Simulation summary

GGA-PBE run on Ir6Li6Zn2SnGe in Fmm2 finished: DOS near EF (about ±0.4 eV) = 0.415 states/eV per atom
rev-vdW-DF2 run on NbMoN2 in P-6 finished: DOS near EF (about ±0.4 eV) = 0.524 states/eV per atom
rSCAN run on Ti3Nb3Al2C4 in P-3m1, -1% (0001) biaxial strain finished: DOS near EF (about ±0.4 eV) = 0.291 states/eV per atom, strain energy per atom = 3.531 meV/atom, mean in-plane normal stress in the tension-positive convention = -4.314 GPa
vdW-DF2 run on ZrTaNb4N6 in C2/m finished: DOS near EF (about ±0.4 eV) = 0.319 states/eV per atom
GGA-PBEsol run on Nb3WO8 in C2/m, +1.5% uniaxial strain along [010], other dimensions held (remark: doubtful: the average over energy may be far from the value at the Fermi level itself, and can even change the other way) finished: DOS near EF (about ±0.4 eV) = 0.468 states/eV per atom
GGA-PBEsol run on MnIr3 in Cmcm, +2% (001) biaxial strain finished: DOS near EF (about ±0.4 eV) = 0.970 states/eV per atom, maximum local spin moment = 2.207 μB, strain energy per atom = 20.11 meV/atom, mean in-plane normal stress in the tension-positive convention = 11.35 GPa
r2SCAN meta-GGA run on Ti3VO8 in C2/m, -1.5% uniaxial strain along [010] (remark: doubtful) finished: DOS near EF (about ±0.4 eV) = 0.173 states/eV per atom, spin polarisation in the vicinity of the Fermi level = 93.44 %
GGA-PBE run on HfZr2NbO8 in P-4m2 (remark: doubtful) finished: DOS near EF (about ±0.4 eV) = 0.255 states/eV per atom
LAK run on Ru4PdNi3Si4 in Pm, uniaxial strain ε = +0.5% along [010] finished: DOS near EF (about ±0.4 eV) = 0.646 states/eV per atom
GGA-PBEsol run on Ba4As3 in I-43d, uniaxial strain ε = -3% along [001] finished: DOS near EF (about ±0.4 eV) = 0.647 states/eV per atom, strain energy per atom = 6.036 meV/atom, σ (uniaxial, tension positive) = -1.839 GPa
DFT-LDA run on WO2 in P21/c finished: DOS near EF (about ±0.4 eV) = 0.209 states/eV per atom
WC run on TiAu in Pmma, 9 GPa finished: DOS near EF (about ±0.4 eV) = 1.011 states/eV per atom, spin polarisation in the vicinity of the Fermi level = 5.32 %, maximum local spin moment = 0.294 μB [experiment: TiAu (orthorhombic Pmma) at ambient pressure: ordered moment = 0.15 μB (for Ti, neutron diffraction)]
MS2 run on Li2NbSe2 in P-4m2, P-4m2 site ordering, fraction of unlike pairs = 67% finished: DOS near EF (about ±0.4 eV) = 0.849 states/eV per atom
GGA-PBE run on AuCuSn2 in P3m1, -1.2% (0001) biaxial strain finished: DOS near EF (about ±0.4 eV) = 0.344 states/eV per atom, strain energy per atom = 3.030 meV/atom, mean in-plane normal stress in the tension-positive convention = -1.825 GPa
GGA-PBE run on Ta3Hf5Si8 in Pmm2 finished: DOS near EF (about ±0.4 eV) = 0.494 states/eV per atom
GGA-PBE run on Ba2LaCu2InO7 in Pmm2 (remark: doubtful) finished: DOS near EF (about ±0.4 eV) = 0.172 states/eV per atom
DFT-LDA run on Zr4Fe6AlSb in P-3m1, without spin polarization finished: DOS near EF (about ±0.4 eV) = 1.372 states/eV per atom, energy difference E − E(FM start) = 86.09 meV per Fe atom
revTPSS run on TaNbMo2Al12 in Pmmm, -1.2% uniaxial strain along [100] finished: DOS near EF (about ±0.4 eV) = 0.373 states/eV per atom
GFN1-xTB (tight binding) run on TaW3S8 in Pmm2 finished: DOS near EF (about ±0.4 eV) = 0.285 states/eV per atom, VRH shear modulus G = 32.92 GPa, VRH-averaged elastic modulus E = 84.14 GPa, ν_VRH = 0.278
DFT-LDA run on TaNbCo3Ga in P-6m2, uniaxial strain ε = -2.4% along [0001] finished: DOS near EF (about ±0.4 eV) = 1.226 states/eV per atom
GGA-PBEsol run on Ni5Au7AgIn3 in Amm2 finished: DOS near EF (about ±0.4 eV) = 0.627 states/eV per atom
GGA-PBEsol run on ferrous selenide in P6_3/mmc, spin-polarized, FM finished: DOS near EF (about ±0.4 eV) = 1.050 states/eV per atom, spin polarisation in the vicinity of the Fermi level = -31.51 %, maximum local spin moment = 1.782 μB
GGA-PBEsol run on disilicon carbide in Fd-3m finished: DOS near EF (about ±0.4 eV) = 0.264 states/eV per atom, VRH shear modulus G = 53.84 GPa, VRH-averaged elastic modulus E = 140.7 GPa, elastic stiffness coefficient c11 = 187.5 GPa, elastic stiffness coefficient c12 = 88.50 GPa, elastic stiffness coefficient c44 = 56.94 GPa
GFN1-xTB (tight binding) run on TiMo2ReS8 in Pmm2, +1% biaxial strain in the (010) plane, other dimensions held finished: DOS near EF (about ±0.4 eV) = 0.578 states/eV per atom
SCAN run on AlTaC2 in P3m1 finished: DOS near EF (about ±0.4 eV) = 0.085 states/eV per atom
GGA-PBEsol run on iron triantimonide skutterudite finished: DOS near EF (about ±0.4 eV) = 0.744 states/eV per atom, spin polarisation in the vicinity of the Fermi level = -59.70 %, VRH shear modulus G = 47.85 GPa, VRH-averaged elastic modulus E = 122.2 GPa, elastic stiffness coefficient c11 = 188.2 GPa, elastic stiffness coefficient c12 = 43.12 GPa
revTPSS run on In7AlN7As in Pm finished: DOS near EF (about ±0.4 eV) = 0.058 states/eV per atom
GGA-PBEsol run on MnFe2Pt3Ni6 in Pmm2, sheared by +1.5% between the [001] and [100] axes finished: DOS near EF (about ±0.4 eV) = 0.855 states/eV per atom, spin polarisation in the vicinity of the Fermi level = -30.30 %, maximum local spin moment = 3.355 μB, strain energy per atom = 1.180 meV/atom, shear stress σs = 2.086 GPa
GGA-PBEsol run on Hf4CN2 in Cmme, -0.8% (001) biaxial strain finished: DOS near EF (about ±0.4 eV) = 0.468 states/eV per atom, strain energy per atom = 2.322 meV/atom, mean in-plane normal stress in the tension-positive convention = -3.427 GPa
PBE+D3(BJ) run on TaNbW2Se8 in Pmm2, -3.6% biaxial strain in the (010) plane finished: DOS near EF (about ±0.4 eV) = 0.430 states/eV per atom, strain energy per atom = 39.06 meV/atom, mean in-plane normal stress in the tension-positive convention = -8.737 GPa
RPBE run on Hf2Mo5N7 in C2/m finished: DOS near EF (about ±0.4 eV) = 0.486 states/eV per atom
GGA-PBE run on Hf6TaSi7 in C2/m finished: DOS near EF (about ±0.4 eV) = 0.347 states/eV per atom